{"compound": "tetragonal Fe₂MnAl", "space_group": "I4/mmm", "method": "DFT (r2SCAN)", "density ρ [g/cm³]": 6.36, "E_compound − E_competing phases [meV atom⁻¹]": 86, "E_coh per atom [eV/atom]": 4.14, "DOS at EF [per eV per atom]": 0.73}
{"compound": "orthorhombic CaRh₅P₃", "space_group": "Cmcm", "system": "(113) surface", "method": "DFT (r2SCAN)", "vacuum work function [eV]": 4.33}
{"compound": "monoclinic FeO", "space_group": "C2/c", "method": "r2SCAN+U", "ΔEf [eV/atom]": -1.43, "lab value": "FeO (Fm-3m): formation enthalpy = -272 kJ/mol (powder, tabulated thermochemical value)"}
{"compound": "cubic SiF₄", "space_group": "F4̄3m", "method": "hybrid DFT (HSE06)", "calculated VBM–CBM gap [eV]": 10.14}
{"compound": "CuMgInTe3", "space_group": "I-42d", "method": "r2SCAN+rVV10", "ΔEf [eV/atom]": -0.55}
{"compound": "tetragonal PdSe", "space_group": "P4₂/mbc", "method": "DFT (r2SCAN)", "density ρ [g/cm³]": 7.66, "E_compound − E_competing phases [meV atom⁻¹]": -22, "E_coh per atom [eV/atom]": 3.70, "lab value": "PdSe (P42/m): density = 7.8 g/cm³"}
{"compound": "monoclinic Mg₂ZnAs₂", "space_group": "P2₁/m", "method": "DFT (r2SCAN)", "magnetic moment [Bohr magnetons per atom]": 0.00}
{"compound": "orthorhombic Sc₂Ni₃Si₄", "space_group": "Cmce", "method": "DFT (r2SCAN)", "shear modulus G [GPa]": 78, "Young's modulus [GPa]": 202}